Computed values

crystal, space group, case, method, remark, result, experimental value
monoclinic HfTaSeTe3, Pm, +2% biaxial strain in the (001) plane, HISS, -, DOS within ~0.2 eV of E_F 0.338 states/eV per atom, -
tetragonal lead magnesium sulfide (Pb3MgS4), P4/mmm, +2% biaxial strain in the (001) plane, SCAN, -, cell volume per atom 25.5 Å3/atom, -
rhombohedral lead hafnium titanium oxide (Pb5Hf3Ti2O15), R3m, at 15 GPa, GGA-PBEsol, -, cell volume per atom 12.3 Å3/atom, -
monoclinic BaLaNiSbO6, Cm, at 4 GPa, r²SCAN, -, magnetization M 0.20 μB/atom, -
trigonal thorium zirconium oxide (Th2ZrO6), P-3m1, -, MACE-MPA-0 (machine-learned potential), -, compression modulus 207 GPa, -
tetragonal MnGe4Se5, I4, -, PBEsol+U+SOC, not the ground state; doubtful: the gap is so narrow that the bands may be inverted, directionally averaged hole effective mass (harmonic mean) 0.117 m0, -
cubic molybdenum iron telluride (MoFe3Te4), P-43m, -, MACE-MPA-0 (machine-learned potential), -, lowest optical-branch frequency at the BZ center (negative for an imaginary mode) 21.15 cm^-1, -
monoclinic yttrium molybdenum oxide (Y5Mo2O12), C2/m, -1.5% uniaxial strain along [100], HSE06, -, computed energy gap 1.27 eV, -
tetragonal cesium sodium niobium oxide (CsNa2NbO4), I-42m, -, GGA-PBEsol, without LO-TO splitting, maximum zone-center phonon frequency (no LO-TO splitting) 799 cm^-1, -
tetragonal SrHfO3, -, -1.5% uniaxial strain along [110], GLLB-SC, -, average electron effective mass 0.70 m0, -
tetragonal calcium nickel oxide (Ca2NiO4), I4/mmm, spins alternating (101) planes, r²SCAN, -, magnetization M 0.00 μB/atom, -
wurtzite CdSe, P63mc, -, LAK, -, cell volume per atom 30.5 Å3/atom, volume = 28.05 Å³/atom (diffraction)
hexagonal Sn2GePb, P-6m2, "+1.6% biaxial strain in the (10-10) plane, other dimensions held", SevenNet-0 (machine-learned potential), -, E_strained − E_unstrained 3.727 meV/atom; mean in-plane normal stress in the tension-positive convention 1.000 GPa, -
CaZrTeO6, P312, -, GGA-PBEsol, -, average electron effective mass 0.54 m0, -
orthorhombic intermetallic CuIn3Bi3, Fmm2, -, GGA-PBEsol, -, ΔH_f 0.10 eV atom⁻¹, -
orthorhombic intermetallic Co2Ag3Ni3, Amm2, -, LDA, -, magnetization M 0.61 μB/atom, -
trigonal magnesium tantalum oxide (Mg2TaO3), P-3m1, -, WC, doubtful: it includes the strain energy of another functional's geometry, ΔH_f -2.33 eV atom⁻¹, -
monoclinic Cd4HgTe2Se3, Cm, "+3% biaxial strain in the (100) plane, other dimensions held", HSE06, -, computed E_g^dir 0.417 eV, -
orthorhombic platinum zinc antimonide (Pt3ZnSb2), Cmcm, -, MACE-MPA-0 (machine-learned potential), -, Hill shear modulus 29.88 GPa; Hill-averaged Young's modulus 82.04 GPa; Poisson's ratio (Voigt–Reuss–Hill average) 0.373; isotropic aggregate V_P 3.432 km/s; v_t (polycrystal) 1.546 km/s; θ_D from the mean sound velocity 191.9 K, -
monoclinic barium lutetium lithium telluride (BaLuLiTe3), P21/m, -, WC, doubtful, directionally averaged hole effective mass (harmonic mean) 0.611 m0, -
tetragonal intermetallic Sc4Pd3Zn, P4/mmm, -, optB88-vdW, doubtful, DOS within ~0.2 eV of E_F 0.710 states/eV per atom, -
hexagonal Hf2CSe, P63/mmc, -, GGA-PBEsol, -, lowest optical-branch frequency at the BZ center (negative for an imaginary mode) 74.79 cm^-1, -
ZrSnTe10, Amm2, at 4 GPa, rev-vdW-DF2, doubtful: it relaxed to a cell whose proportions differ from the given one's by over 8%, cell volume per atom 29.8 Å3/atom, -
tetragonal intermetallic Pt2NiSn, P4/mmm, -, GGA-PBEsol, -, compression modulus 217 GPa, -
TiFe4Ir, F-43m, -, rVV10, -, lowest optical-branch frequency at the BZ center (negative for an imaginary mode) 112.0 cm^-1, -
tetragonal yttrium manganese antimonide (YMnSb2), P4/nmm, -, PET-OMat-S (machine-learned potential), -, cell volume per atom 23.9 Å3/atom, -
TaW2SnS8, P3m1, +1% uniaxial strain along [11-20], r2SCAN+D3(BJ), -, a-axis lattice constant 3.306 Å; lattice parameter c 24.51 Å; density ρ 6.569 g cm⁻³; average nearest-neighbor distance 2.460 Å; minimum first-shell distance around Sn 2.516 Å; first-shell Sn bond distance (max.) 2.524 Å, -
rhombohedral lead indium tin oxide (PbIn2SnO6), R-3, at 6 GPa, PET-MAD-S 1.6 (machine-learned potential), -, cell volume per atom 15.0 Å3/atom, -
monoclinic thallium rubidium potassium chloride (TlRbK2Cl4), P2/m, -, AM05, -, cell volume per atom 33.7 Å3/atom, -
tetragonal iridium palladium silicide (IrPdSi), P4/nmm, -, r²SCAN, -, cell volume per atom 14.2 Å3/atom, -
trigonal Mg8SSe7, P3m1, -, r²SCAN, -, ΔH_f -1.49 eV atom⁻¹, -
triclinic C34H54Te2, P-1, -, HSE06+D3, -, density ρ 1.532 g cm⁻³; average nearest-neighbor distance 1.135 Å; a-axis lattice constant 4.123 Å; b 6.359 Å; lattice parameter c 30.26 Å; average nearest-neighbor distance at the 2-coordinate Te site 2.075 Å, -